Calculated properties

Formula  Space group  System  Functional  Remark  Result  observed
monoclinic CaCdO6SrTe  #8  -  DFT-HSE06  -  electron effective mass m* 0.37 m₀  -
tetragonal AlMg4Sn  #123  -  DFT-HSE06  doubtful: it includes the strain energy of another functional's geometry  ΔHf -0.04 eV/atom  -
hexagonal AgAlZr  #187  uniaxial strain ε = -0.75% along [0001]  DFT-PBEsol  -  N(E) within ~0.2 eV of EF 0.723 states/eV per atom; mean Fermi velocity ⟨vF⟩ 3.492 10⁵ m/s; E_strain 0.395 meV atom⁻¹; longitudinal stress in uniaxial tension (+) or compression (−) -0.490 GPa  -
tetragonal AuGe2MgSr  #119  -  optPBE-vdW  -  N(E) within ~0.4 eV of EF 0.244 states/eV per atom  -
monoclinic As4Hf3Y4Zr  #12  -  DFT-HSE06  -  V/N 21.9 A^3/atom  -
triclinic BrCa2Cl5Li2  #1  -  DFT-r2SCAN  -  average high-frequency dielectric constant 2.788; n∞ (orientational average) 1.670  -
monoclinic AlLaSSe  #6  -  TM  -  ΔHf -1.48 eV/atom  -
orthorhombic Mo5Nb  #65  -  PET-OMAD-S (machine-learned potential)  without LO-TO splitting  highest-frequency Γ mode without LO–TO splitting 257 cm^-1  -
tetragonal HfNYZr2  #123  lattice parameters set to ScHfZr2N values  HSEsol+SOC  -  calculated electronic band gap 0.00 eV  -
monoclinic Ge3SSe2Y6  #12  (001) plane strained biaxially by -0.75%  DFT-r2SCAN  without LO-TO splitting  highest-frequency Γ mode without LO–TO splitting 224 cm^-1  -
Zr2Co2Au  Immm  -  PET-OMat-S (machine-learned potential)  -  Hill-averaged shear modulus GH 34.56 GPa; VRH-averaged elastic modulus E 96.20 GPa; Poisson's ratio (Hill) 0.392; longitudinal sound velocity vl (polycrystalline) 4.409 km/s; shear sound speed (polycrystalline) 1.861 km/s; Debye temperature from elastic constants 245.8 K  -
WC-type ZrS  P-6m2  +2% biaxial strain in the (10-10) plane  GFN1-xTB (tight binding)  -  V/N 20.4 A^3/atom  unstrained ZrS (P4/nmm): volume 19.88 Å³/atom (diffraction)